DFT results

formula, space group, case, functional, result, observed
Pb2SnSe3, Immm, -, BEEF-vdW, calculated energy gap 0.27 eV, "Pb2SnSe3 (alloy, Fm-3m): band gap 0.1 eV (film, doped, 2 K, infrared Landau-level magneto-spectroscopy)"
In4NAs3, R3m, -0.8% biaxial strain in the (0001) plane, hybrid DFT (HSE06), atomic volume 24.7 A^3/atom, -
TaIr5, "C2/m, no. 12", -, r2SCAN+rVV10, density of states N(E) averaged over approximately E_F ± 0.2 eV 0.802 states/eV per atom, -
gamma′-GaSe, "R-3m, no. 166", -, PBEsol+D3(BJ), calculated energy gap 0.80 eV, "GaSe (ε): band gap 2.0 eV (298 K, direct)"